DFT results

intermetallic NiMo [P4/mmm] | DFT-PBE (remark: without LO-TO splitting) | top zone-centre optical mode 234 1/cm
intermetallic Ru5Pt3 [Pmm2], under uniaxial strain of +2% in the [100] direction, other dimensions fixed | PET-OMAD-S (machine-learned potential) | energy difference ΔE with respect to the unstrained lattice 8.073 meV atom⁻¹ | axial stress under uniaxial loading (tensile positive) 8.988 GPa
magnesium cadmium mercury selenide (Mg2Cd2HgSe5) [P3m1], biaxially strained by +3% in the (11-20) plane | DFT-PBE | volume per atom 29.8 Å^3/atom
copper cobalt nitride (Cu2Co2N) [P4/mmm] | DFT-PBE | spin polarization around the Fermi energy -84.41 % | maximum local spin moment 1.605 Bohr magnetons
MoSe2Te2W [P-6m2] | DFT (LDA) | electron effective mass m* 0.48 mₑ
orthorhombic SiSe2 [Ibam], +3% biaxial strain in the (100) plane, other dimensions held | rev-vdW-DF2 (remark: without LO-TO splitting) | top zone-centre optical mode 472 1/cm [lab value: unstrained SiSe2 (bulk chain structure of edge-sharing tetrahedra, Ibam): highest zone-centre phonon = 515 cm⁻¹ (Raman)]
potassium niobium oxide (K3NbO8) [I-42m] | HSE06@PBE | computed direct band gap 5.286 eV
lithium niobium bismuth selenide (Li2NbBiSe6) [R-3] | DFT-PBEsol | volume per atom 22.2 Å^3/atom
CoPt3Ni2 [C2/m], +1.5% biaxial strain in the (001) plane, other dimensions held | EAM (force field) | energy difference ΔE with respect to the unstrained lattice 8.172 meV atom⁻¹ | mean in-plane stress σ_∥ (positive = tensile) 6.667 GPa
ordered Sn0.5Si0.5O2 [Cmmm], under uniaxial strain of +0.8% in the [100] direction | DFT-PBEsol | static dielectric constant 12.7
NaNbO2S [P4/mmm], at 20 GPa | DFT-PBEsol | electron effective mass m* 0.20 mₑ
sodium scandium gold oxide (NaSc2AuO4) [C2/m] | DFT-PBEsol | computed direct band gap 2.752 eV